First-principles data

* Rb2SiAs2 (space group Ibam, orthorhombic): HSEsol atomic volume 31.4 A^3/atom
* CsMg4As3 (space group P4/mmm, tetragonal): r2SCAN+rVV10 atomic volume 26.6 A^3/atom
* Mg2MnH7 (space group Cmcm, orthorhombic): PBE atomic volume 7.3 A^3/atom
* Al2Se3 (space group Pnma, orthorhombic): r2SCAN+rVV10 atomic volume 25.8 A^3/atom [experiment: Al2Se3 (Cc): volume = 24.63 Å³/atom (diffraction)]
* Ni3Al4 (space group P4/mmm, tetragonal): PBE atomic volume 13.5 A^3/atom
* LuThPt (space group Fmmm, orthorhombic): r2SCAN atomic volume 25.5 A^3/atom
* half-Heusler YNiSb: PBE atomic volume 21.5 A^3/atom [experiment: volume = 20.96 Å³/atom (diffraction)]
* Gd2O2Te (space group P-3m1, trigonal): r2SCAN atomic volume 19.8 A^3/atom [experiment: Gd2O2Te (I4/mmm): volume = 19.67 Å³/atom (diffraction)]
* NaGaH3 (space group P21/c, monoclinic): r2SCAN atomic volume 14.2 A^3/atom
* ThCr2Si2-type BaPd2As2 (space group I4/mmm, tetragonal): r2SCAN+rVV10 atomic volume 20.9 A^3/atom
* K2HfF6 (space group Fm-3m, cubic): r2SCAN+rVV10 atomic volume 16.3 A^3/atom
* V2MoZn (space group Fm-3m, cubic): r2SCAN atomic volume 14.2 A^3/atom